Simulation summary

Formula	Symmetry	System	Theory	Remark	Result	measured
cubic perovskite SrTaO3	-	-	SCAN	doubtful	density of states within about 0.2 eV of the Fermi level 0.224 states/eV per atom	-
B1 PbS	-	+3.6% uniaxial strain along [111]	PBEsol	-	theoretical smallest direct gap 0.405 eV	unstrained PbS (rocksalt, Fm-3m): smallest direct gap 0.41 eV (300 K)
SnHfSiO6	P2	-	PBE	doubtful: it includes the strain energy of another functional's geometry	energy of formation -2.45 eV/atom	-
ordered W0.5Mo0.5S2	P-6m2	-	mBJ	-	theoretical band gap 1.02 eV	W0.5Mo0.5S2 (alloy, P63/mmc): band gap 1.4 eV (photoluminescence at ambient conditions)
intermetallic Fe3Co2Ni	P4/mmm	-	r²SCAN	-	net moment 2.23 μB/atom	-
Al4P2AsSb	Pmm2	+1% uniaxial strain along [100]	PBE	-	longest distance from Al to its first shell of neighbours 2.640 Å; mean transverse strain -0.245 %	-
LiMg14BiO16 (lithium magnesium bismuth oxide)	P4/mmm	+1% biaxial strain in the (001) plane	PET-OMat-S (machine-learned potential)	-	volume 10.4 Å³/atom	-
Ba2PbSnF8	P4mm	-	PBE+D3(BJ)	-	mean electron mass 0.64 m_e	-
WN (tungsten nitride)	P6_3/mmc	-3% biaxial strain in the (0001) plane	r²SCAN	-	volume 9.7 Å³/atom	unstrained WN (P-6m2): volume 10.23 Å³/atom (diffraction)
NaAuTe (sodium gold telluride)	P6_3/mmc	-1% uniaxial strain along [0001]	MACE-MPA-0 (machine-learned potential)	without LO-TO splitting	top optical phonon 140 cm-1	-
intermetallic AuAg	R-3m	started as R-3m	PBE	-	lattice constant a 2.913 Å; lattice constant c 29.13 Å; density 14.19 g/cm³; mean distance to the nearest neighbour 2.913 Å; shortest distance from Au to another atom 2.913 Å	-
GeHfO4	Cmmm	-	GW (G₀W₀@PBE)	-	theoretical smallest direct gap 3.274 eV	-
Ti2PbSnO6 (titanium lead tin oxide)	Pmm2	-	PBEsol	-	net moment 0.06 μB/atom	-
LaYAl2O6 (lanthanum yttrium aluminum oxide)	R32	-1.6% uniaxial strain along [0001]	MACE-MPA-0+D3(BJ) (machine-learned potential)	-	energy relative to the unstrained cell 3.036 meV/atom; uniaxial stress, positive in tension -5.812 GPa	-
Ag	Fm-3m	+2% uniaxial strain along [001]	PBEsol	-	density of states within about 0.2 eV of the Fermi level 0.262 states/eV per atom; mean Fermi velocity 14.20 10⁵ m/s; energy relative to the unstrained cell 0.393 meV/atom; uniaxial stress, positive in tension 1.064 GPa	-
NiMn	P4/mmm	on the lattice of NiPt	r²SCAN	-	net moment 2.23 μB/atom	-
Sr2BiTaO6	Amm2	+4.5% shear strain between [001] and [100]	LDA	-	theoretical smallest direct gap 1.724 eV	-
CdAs2O6	P-31m	+1% biaxial strain in the (0001) plane	PW91	-	theoretical band gap 2.04 eV	-
ZnIn2SiO6	P-6m2	-	r²SCAN	-	energy of formation -1.88 eV/atom	-
BaCaCu4O4 (barium calcium copper oxide)	I-4m2	-	rigid-ion Morse (force field)	doubtful: it relaxed to a cell whose proportions differ from the given one's by over 8%	lowest optical phonon at the zone centre (negative if imaginary) -73.13 cm⁻¹	-
Cs3YBr6 (cesium yttrium bromide)	Fm-3m	-	PBEsol	-	volume 45.1 Å³/atom	-
AuO2	Fd-3m	-	rVV10	-	volume 16.9 Å³/atom	-
BeLa2Sb2Te	P-6m2	at 6 GPa	GW (G₀W₀@PBE)	-	theoretical band gap 0.50 eV	-
GeHf2O6	C2	+1.2% biaxial strain in the (100) plane	HSE06@PBE	-	theoretical smallest direct gap 6.096 eV	-